Ga2AgSbSe2 (space group I-4m2, no. 119) by HSE (remark: doubtful) => theoretical energy gap 0.27 eV
CoPt2Pd (space group P-1) by HSE => theoretical energy gap 0.00 eV
ordered Sr0.5Ca0.5ZnSi (space group P-3m1, no. 164) by HSE => theoretical energy gap 0.00 eV
MgRhCuSn (space group F-43m) by PBEsol+DMFT => theoretical energy gap 0.00 eV
TiSi2C3 (space group I-4m2, no. 119), +0.75% uniaxial deformation along [001] by r²SCAN0 => theoretical energy gap 2.53 eV
cinnabar-phase cadmium(II) telluride, -0.5% uniaxial deformation along [1-100] by HSE => theoretical energy gap 0.87 eV [lab value: unstrained CdTe (phase not stated): band gap 1.5 eV (rounded value)]
ordered In0.5Ga0.5As (space group R3m, no. 160) by HISS => theoretical energy gap 0.92 eV [lab value: In0.5Ga0.5As (alloy): band gap 0.8 eV (polycrystal, 100 K, direct, n = 5e16 to 2.5e18 cm-3, photoconductivity)]
InGaAlBAs4 (space group I-4) by HSE => theoretical energy gap 1.65 eV
Zn2Ag3Ta (space group P4/mmm, no. 123) by HSE => theoretical energy gap 0.00 eV
NbCrSr2O6 (space group C2/m, no. 12), +1% uniaxial deformation along [010] by HSE (remark: not the ground state) => theoretical energy gap 3.30 eV [lab value: unstrained NbCrSr2O6 (Fm-3m): band gap 2.36 eV (diffuse reflectance)]
LaCuS2 (space group P3m1), at 2 GPa by r²SCANh => theoretical energy gap 2.40 eV
ordered Zn0.5Cd0.5AlAsO (space group P21, no. 4) by optPBE-vdW => theoretical energy gap 0.39 eV
InGa2AlP2As2 (space group Cm) by HSE => theoretical energy gap 1.72 eV
Hf3Sr2S8 (space group C2/m, no. 12) by HSE => theoretical energy gap 2.61 eV
IrPtNiSi3 (space group R3m), on the lattice of CoPtNiSi3 by GGA-PBEsol => theoretical energy gap 0.00 eV
MgCdTe2 (space group P-4m2), +1.5% biaxial strain in the (001) plane by r²SCAN+D3(BJ) => theoretical energy gap 1.99 eV